C2H11N2O4P (P21/c): calculated and measured properties

Volume
- expt.: 8.16 Å³/atom (293 K, diffraction)
- expt.: 8.40 Å³/atom (diffraction)
- calculated, r2SCAN+rVV10: 8.08 Å³/atom